Calculations on half-Heusler ErPdBi with DFT-r2SCAN yield an average volume per atom of 24.8 A^3/atom. Calculations on dicobalt boride (No. 140) with DFT-HSE06 yield a total magnetic moment per atom of 0.99 Bohr magnetons per atom. Experimentally, Co2B (I4/mcm) has a saturation moment per atom of 0.5222 μB (single crystal, easy-axis spontaneous magnetization from Arrott-Belov plots). Calculations on a 2D sheet of indium(II) telluride (No. 166) (1-layer) with r2SCAN+D4+SOC yield an ionization potential (IP) of 5.50 eV. Calculations on neutral tungsten on the copper site (site 1 of 2) in WPd5Cu4 (No. 123) (pure-element reservoirs, 40-atom supercell) with SevenNet-l3i5 (machine-learned potential) yield a formation energy E_f of 0.73 eV. With DFT (LDA), we obtain for a neutral vacant indium site (site 4 of 4) in In4N3P (No. 156) (32-atom supercell) a density of states N(E) averaged over approximately EF ± 0.4 eV of 0.244 states/eV per atom. With DFT-PBEsol, we obtain for Pd3Se2 (No. 155) a wavenumber of the lowest-lying optical phonon at the Brillouin zone centre (negative if imaginary) of 121.3 cm-1. With MACE-MPA-0 (machine-learned potential), we obtain for Ta6GeSe11 (No. 157) (intermediate pair) (remark: doubtful: it includes the strain energy of another functional's geometry) a defect–defect interaction energy (negative if attractive) of -1.250 eV. Calculations on HgSbTeI (010) (No. 8) (10.6 Å thick film) with HISS yield an ionization potential (IP) of 5.45 eV. With DFT-r2SCAN, we obtain for cadmium monoxide (101) (No. 87) (10.4 Å thick film) an E_surf of 0.59 J m⁻². Experimentally, CdO (Fm-3m) has a mean surface energy of 0.5 J/m² (rough surface enthalpy from heat of dissolution of powder, heat of solution calorimetry). With rVV10, we obtain for HfSeTe (Cm) a lattice parameter along the a axis of 14.67 Å, a b-axis length of 3.892 Å and a lattice constant c of 9.577 Å. Calculations on the (001) surface of HfTiS4 (P21) (12.2 Å film) with DFT-HSE06 yield an ionization potential (IP) of 5.91 eV. Calculations on ordered Zn0.5Cd0.5Se (No. 31) with B1WC yield an optical transition energy (median) of 5.814 eV.